DFT results

Formula; Space group; Case; Functional; Remark; Result; experiment
MnNiGa; P63/mmc; -; DFT-LDA; -; net magnetization 0.96 Bohr magnetons per atom; -
CuAgCdGeSe2Te2; P1; -2% uniaxial strain along [010]; DFT (PBEsol); -; "strain energy per atom 1.020 meV per atom; tension-positive uniaxial stress -0.590 GPa"; -
Sn; Cmcm; -; r²SCAN+D3(BJ); doubtful: the gap is so narrow that the bands may be crossed or inverted; theoretical lowest direct bandgap 0.246 eV; Sn (Fd-3m): band gap = 0 eV (at an unstated temperature)
CV2; P-3m1; +1.2% uniaxial strain along [0001]; HISS; -; average volume per atom 10.4 Å3/atom; unstrained CV2 (Pbcn): volume = 10.99 Å³/atom (diffraction)
HfV2N2; Immm; -; HSE06 hybrid DFT; -; ΔHf -1.25 eV per atom; -
ordered SnS0.75Te0.25; Amm2; (100) in-plane biaxial strain of -0.8%; r2SCAN meta-GGA; -; longest S bond length in the first coordination shell 3.318 Å; -
Fe3Al2Sn; P-3m1; -; PET-OMat-S (machine-learned potential); -; incompressibility 155 GPa; -
ordered Cd0.75Zn0.25Te; R3m; -; LMBJ; -; hole effective mass (harmonic mean over directions) 0.323 m₀; -
CaAg2S2; P-3m1; at 10 GPa; HSE03; -; effective mass of electrons 0.22 m₀; -
BeCd2Te2Se; Cm; -; PET-MAD-S 1.6 (machine-learned potential); -; lowest zone-centre optic mode frequency (negative when imaginary) 27.17 cm⁻¹; -
GeBr2; P-3m1; -; vdW-DF-C09; -; average volume per atom 28.4 Å3/atom; GeBr2 (P21/c): volume = 30.49 Å³/atom (diffraction)
NbWMoSe6; Cm; at 1 GPa; r²SCAN+D3(BJ); -; average volume per atom 20.4 Å3/atom; -
Co2GaGe; Fm-3m; in the Co2AlGe lattice; rSCAN; -; "DOS within ~0.2 eV of EF 0.315 states/eV per atom; mean carrier speed at the Fermi energy 6.363 10⁵ m/s; spin polarization P close to the Fermi level 28.75 %; maximum spin magnetic moment on a single atom 0.775 μ_B"; -
PtNi8; I4/mmm; spin polarisation off; r2SCAN meta-GGA; -; "lattice constant a 7.479 Å; lattice parameter c 3.537 Å; density ρ 11.16 g/cm^3; mean nearest-neighbour distance 2.432 Å"; -
NaC; I4_1/acd; -; DFT (PBEsol); -; ΔHf 0.29 eV per atom; formation enthalpy = 0.0445 eV per atom (at 298 K, from a table of selected values)
Hf3FeIr2; P4/mmm; (001) in-plane biaxial strain of -2.4%; r2SCAN meta-GGA; -; "spin polarization P close to the Fermi level 39.81 %; maximum spin magnetic moment on a single atom 1.625 μ_B; strain energy per atom 20.23 meV per atom; half-trace of the in-plane stress tensor (compression negative) -7.158 GPa"; -